formula & space group & system & functional & remark & result & expt. \\
\hline
IrV3O6 & R3m & - & PBEsol+U & - & mean density of states in a window of roughly ±0.2 eV centred on EF 0.502 states/eV per atom & - \\
Zr4CdGeC2 & P-6m2 & - & r2SCAN+rVV10 & - & mean density of states in a window of roughly ±0.2 eV centred on EF 0.428 states/eV per atom & - \\
CuIn & R-3m & in the unit cell of AuIn & PBEsol+SOC & - & mean density of states in a window of roughly ±0.2 eV centred on EF 0.430 states/eV per atom & - \\
ordered Zr0.4Ti0.6N & I4/mmm & (001) in-plane biaxial strain of +1.5%, no out-of-plane cell relaxation & DFT-PBEsol & - & mean density of states in a window of roughly ±0.2 eV centred on EF 0.432 states/eV per atom; strain energy per atom 9.890 meV atom⁻¹; half-trace of the in-plane stress tensor (compression negative) 9.752 GPa & - \\
rutile WO2 & - & (001) biaxial strain, ε = +2.4% & RPBE & doubtful & mean density of states in a window of roughly ±0.2 eV centred on EF 0.233 states/eV per atom & - \\
anti-rutile Ti2N & - & (001) biaxial strain, ε = -2.4% & DFT (LDA) & - & mean density of states in a window of roughly ±0.2 eV centred on EF 0.491 states/eV per atom; strain energy per atom 22.55 meV atom⁻¹; half-trace of the in-plane stress tensor (compression negative) -12.92 GPa & - \\
Ba2CoMoO6 & P4/mmm & - & DFT-PBEsol & - & mean density of states in a window of roughly ±0.2 eV centred on EF 0.376 states/eV per atom; spin polarization near the Fermi level -61.90 %; maximum local spin moment 2.371 μ_B & Ba2CoMoO6 (Fm-3m): ordered moment = 2 μB (for Co, 4 K, neutron diffraction) \\
CdCu & P4mm & - & PW91 & - & mean density of states in a window of roughly ±0.2 eV centred on EF 0.282 states/eV per atom & - \\
Sn2CSi & P3m1 & - & DFT-PBEsol & - & mean density of states in a window of roughly ±0.2 eV centred on EF 0.348 states/eV per atom & - \\
GeZn3O4 & P4/mmm & in the unit cell of CdZn3O4 & DFT-r2SCAN & - & mean density of states in a window of roughly ±0.2 eV centred on EF 0.056 states/eV per atom & - \\
Al2B3N4As & Cm & - & DFT (LDA) & - & mean density of states in a window of roughly ±0.2 eV centred on EF 0.083 states/eV per atom & - \\
InAu2Sb3 & P3m1 & - & DFT (LDA) & - & mean density of states in a window of roughly ±0.2 eV centred on EF 0.579 states/eV per atom & - \\
NiAu & R-3m & (0001) in-plane biaxial strain of -3%, no out-of-plane cell relaxation & DFT-PBE & - & mean density of states in a window of roughly ±0.2 eV centred on EF 1.182 states/eV per atom; ⟨vF⟩ 3.035 10⁵ m/s; spin polarization near the Fermi level -64.02 %; maximum local spin moment 0.400 μ_B; strain energy per atom 32.99 meV atom⁻¹; half-trace of the in-plane stress tensor (compression negative) -13.29 GPa & - \\
ZrW2TiSi4 & Pm & (001) biaxial strain, ε = +1.5% & DFT-r2SCAN & - & mean density of states in a window of roughly ±0.2 eV centred on EF 0.616 states/eV per atom & - \\
PdNiZn2 & P4/mmm & -0.8% uniaxial strain along [110] & DFT-PBE & - & mean density of states in a window of roughly ±0.2 eV centred on EF 0.465 states/eV per atom; ⟨vF⟩ 5.436 10⁵ m/s; strain energy per atom 0.402 meV atom⁻¹; uniaxial stress (+ tensile, − compressive) -0.597 GPa & - \\
Ge & P63/mmc & - & DFT-PBEsol & - & mean density of states in a window of roughly ±0.2 eV centred on EF 0.440 states/eV per atom & - \\